Simulation summary

According to r2SCAN, Cs2CdV2O6Cl2 (Cm) has a cell volume per atom of 21.2 Å³ per atom.

According to r²SCAN+U, FeO₆SbZn₂ (R3) has a cell volume per atom of 10.7 Å³ per atom.

In experiments on TiBr3 (R-3), the volume is 28.21 Å³/atom (diffraction). At the r²SCAN+U+rVV10 level, beta-TiBr3 (P63/mcm) shows a cell volume per atom of 29.0 Å³ per atom.

According to r2SCAN, MgTiRhGa (F-43m) has a cell volume per atom of 14.9 Å³ per atom.

At the r2SCAN level, CaNb₃O₆ (Immm) shows a cell volume per atom of 12.2 Å³ per atom.

According to r2SCAN, Y4O4Se3 (Amm2) has a cell volume per atom of 18.0 Å³ per atom.

At the r2SCAN level, yttrium orthoscandate (P6₃cm) shows a cell volume per atom of 13.4 Å³ per atom.

According to r2SCAN, FeLiP (P4/nmm) has a cell volume per atom of 14.0 Å³ per atom.

According to r2SCAN, Ac₃Au₂ (Pnma) has a cell volume per atom of 34.5 Å³ per atom.

Measurements on O7RuSm3 (Cmcm) find a volume of 13.29 Å³/atom (220 K, diffraction). At the r2SCAN level, O₇RuSm₃ (Amm2) shows a cell volume per atom of 13.5 Å³ per atom.

At the r²SCAN+U+rVV10 level, Br₇Mn₂Rb₃ (I4/mmm) shows a cell volume per atom of 32.3 Å³ per atom.

At the r2SCAN level, LiO₂Pr (P2₁/c) shows a cell volume per atom of 12.7 Å³ per atom.